First-principles data

InBPSb (R3m); r²SCAN0; calculated band gap: 1.76 eV
Be₂LiSiGe (P4/nmm), -0.5% biaxial strain in the (001) plane; LDA; energy relative to the unstrained cell: 0.414 meV/atom; mean in-plane stress, positive in tension: -0.905 GPa
SnSi5 (Imm2), at 0.5 GPa; PBEsol; lowest optical phonon at the zone centre (negative if imaginary): 82.74 cm⁻¹
gallium phosphide, +1% biaxial strain in the (110) plane; PET-OMAD-S (machine-learned potential); volume: 20.4 Å³ per atom; vs experimental value: unstrained GaP (F-43m): volume = 20.24 Å³/atom (diffraction)
MoW₂HfN₄ (P3̄m1), -1.2% biaxial strain in the (11-20) plane; r2SCAN; calculated band gap: 0.00 eV
Ga₃PAs₂ (P3m1), on the lattice of In3PAs2; PBEsol (remark: doubtful); elastic constant C44: 28.89 GPa; Poisson's ratio (Hill average): 0.006; longitudinal speed of sound in a polycrystal: 3.905 km/s; transverse speed of sound in a polycrystal: 2.753 km/s; elastic Debye temperature: 295.3 K
IrTiSi₂ (Pmc2₁); MACE-MPA-0 (machine-learned potential); volume: 14.0 Å³ per atom
Hf2VRh (P4/mmm), P4/mmm order with 67% unlike pairs; PBEsol (remark: doubtful); energy relative to the P4/mmm order with 33% unlike pairs: 28.57 meV/atom
ZrCo₆SiGe₅ (P6mm), -1.5% biaxial strain in the (0001) plane; PBEsol; volume: 12.3 Å³ per atom
Pb2SeTe (R-3m), +2% biaxial strain in the (0001) plane, other dimensions held; LDA (remark: without LO-TO splitting); highest zone-center phonon: 120 cm⁻¹
hexagonal cadmium sulfide; PBE; calculated band gap: 1.10 eV; vs experimental value: band gap = 2.45 eV (wurtzite, direct)
Sc2InAlN4 (Cmmm); LAK; hole mass (harmonic mean over directions): 0.372 m_e
Re₂S₃Se, 2D slab; r2SCAN; density of states within about 0.2 eV of the Fermi level: 0.236 states/eV per atom
W₃NbO₈ (Cmmm), +3% uniaxial strain along [001]; PBEsol; lattice constant c: 5.675 Å
cinnabar-type mercury selenide; PET-OMAD-S+D3(BJ) (machine-learned potential); volume: 23.7 Å³ per atom; vs experimental value: HgSe (F-43m): volume = 27.98 Å³/atom (diffraction)
Y3PbC (Pm-3m); LDA; volume: 22.3 Å³ per atom